First-principles data

1. delta′-NbN: LDA V/N 10 A^3/atom [measured: volume = 10.55 Å³/atom (diffraction)]
2. wurtzite ZnSe, applied [11-20]–[1-100] shear of +1.8%: BLYP theoretical smallest valence-to-conduction band gap at the same k-point 0.875 eV [measured: unstrained ZnSe (wurtzite, P63mc): band gap = 2.8 eV (0 K, direct)]
3. cubic RbKCl2 (Fm-3m, no. 225): LDA electron effective mass 0.35 m₀
4. monoclinic Nb2WO8 (Cm, no. 8): MACE-MPA-0 (machine-learned potential) Hill shear modulus 61.65 GPa, E_VRH 163.3 GPa, polycrystalline Poisson's ratio ν (Hill average) 0.324, longitudinal wave velocity of the polycrystalline aggregate 6.794 km s⁻¹, speed of sound (shear waves, polycrystal) 3.464 km s⁻¹, Debye temperature from elastic wave velocities 472.6 K
5. wurtzite SiGe (P6_3mc, no. 186), P = 3 GPa: HSE06 theoretical smallest valence-to-conduction band gap at the same k-point 1.251 eV
6. BaSrCuGe (R3m): PET-MAD-S 1.6 (machine-learned potential) enthalpy of formation -0.4 eV/atom
7. trigonal KMgAsCl6 (P312, no. 149): PBEsol Hill shear modulus 7.80 GPa, E_VRH 20.39 GPa, elastic constant C11 38.93 GPa, elastic constant C12 18.28 GPa, elastic constant C13 11.55 GPa
8. hexagonal PtAu3 (P-6m2, no. 187): PBEsol enthalpy of formation 0.0 eV/atom
9. tetragonal CaZn4Si3 (P4/mmm, no. 123): PET-OMat-S (machine-learned potential) Hill shear modulus 29.93 GPa, E_VRH 78.18 GPa, elastic constant C11 101.8 GPa, elastic constant C12 42.33 GPa, elastic constant C13 54.31 GPa, elastic constant C33 100.3 GPa
10. GeSi3 (P-4m2), at 1 GPa: PBEsol (remark: doubtful: two programs disagree under PBEsol) lattice thermal conductivity in the c direction at 300 K 65.50 W/m-K [measured: Si0.75Ge0.25 (alloy, amorphous): thermal conductivity = 0.76 W/(m K) (298 K, cross-plane, sputtered film)]
11. tetragonal NaCd2AlS4 (I-42m, no. 121): PBEsol harmonic mean of the directional hole effective masses 0.798 m₀, Hill shear modulus 15.36 GPa, E_VRH 41.85 GPa, elastic constant C11 75.96 GPa, elastic constant C12 45.81 GPa
12. Mg2Cd4Se5Te (P3m1): r2SCAN harmonic mean of the directional hole effective masses 0.376 m₀